Compound	Space group	Case	measured	Functional	Theoretical band gap [eV]
SiH3Cl	Pmn21, #31	-	-	HSE06+D3	6.61
ordered Ta0.5Nb1.5Se	P4mm, #99	-3% biaxial strain in the (001) plane	-	HSE12s+SOC	0.00
Sn8Cu2CoIn	I4/mmm, #139	-	-	HSE12s	0.00
SiSbSe3	R-3, #148	-	-	DD-r²SCANH	1.11
Ga3Ni2Co	P4/mmm, #123	at 2 GPa	-	PBEsol	0.00
BaCu	P63/mmc	-	-	HSE06	0.00
Hg6S3Se2Te	P3m1, #156	-	-	HISS	0.00
wolframite-type MoMgO4	P2/c, #13	at 6 GPa	MoMgO4 (C2/m): optical gap 4.97 eV (the energy at which the edge's Urbach tails converge, from 100 to 500 K, by optical absorption, on a single crystal)	r²SCAN+D3(BJ)	2.93
AgHfY	P21/m, #11	-	-	HSE06	0.00
AlRu	R-3m, #166	-	AlRu (Pm-3m): band gap 0 eV (metallic, no gap)	HSE06	0.00
Ga2Ca3As4	C2/c, #15	on the lattice of Ca3Ga2P4	-	LDA	0.51
NaK2RbBr4	P2/m, #10	+3% biaxial strain in the (001) plane, other dimensions held	-	rev-vdW-DF2	3.76
TlRb2AsO4	Imm2, #44	-	-	r²SCAN+D3(BJ)-ATM	4.14
HgAg2GeTe4	I-4, #82	-1.5% biaxial strain in the (001) plane	-	PBEsol	0.00
Cd4Te3O	P-43m, #215	-	-	vdW-DF-cx	0.00
HfSi2O6	Cm, #8	on the lattice of HfTi2O6	-	TPSSh	3.40
Nb4W5	C2/m, #12	-	-	HSE06	0.00
P4Te3	R-3m, #166	at 1.5 GPa	-	HSE06+D3(BJ)	0.00
AgYSrS2Se	Cmcm, #63	-	-	HSE06	2.44
Zn3CdMgS5	R3m, #160	+2% uniaxial strain along [1-100], other dimensions held	-	r²SCANh	2.83
alpha-As2Se3	-	-3% uniaxial strain along [001], other dimensions held	unstrained As2Se3 (P21/c): band gap 2.1 eV (crystalline)	DSH	1.92
GaZn2La3	P4/mmm, #123	+1.5% biaxial strain in the (100) plane	-	PBEsol	0.00
La6AsPSe4	C2/m, #12	-	-	HSE06	0.00
Ga3InSbAs3	Amm2, #38	-	-	HSE06	0.67